[r2SCAN+rVV10] Zn2AsI in I-42d: volume = 26.8 Å³ per atom
[r²SCAN] monoclinic AgNiCoO4 in P2_1/m: volume = 11.0 Å³ per atom
[r2SCANh] rhombohedral MnFe2TiO6 in R3: volume = 10.3 Å³ per atom
[r2SCAN+D4] Li2LuCu2Te4 in P-3m1: volume = 23.7 Å³ per atom
[r2SCANh] Cu2CdTiTe4 in P-42m: volume = 29.3 Å³ per atom
[r²SCAN] rhombohedral Sc3AsSe in R3m: volume = 22.2 Å³ per atom
[r2SCAN+rVV10] orthorhombic Ru2Te5 in Pbcn: volume = 23.6 Å³ per atom
[r2SCAN+rVV10] cubic Zn7BeTe8 in F-43m: volume = 27.4 Å³ per atom
[r2SCAN+rVV10] K2PrSbS4 in P21: volume = 27.4 Å³ per atom
[HSEsol] triclinic Mg5Ga6O14 in P-1: volume = 9.8 Å³ per atom
[HSE06] orthorhombic perovskite strontium plumbate: volume = 14.6 Å³ per atom; vs lab value: volume = 14.54 Å³/atom (diffraction)
[r²SCAN] tetragonal Cs2Ir2AlAs2Se2 in P-4m2: volume = 26.7 Å³ per atom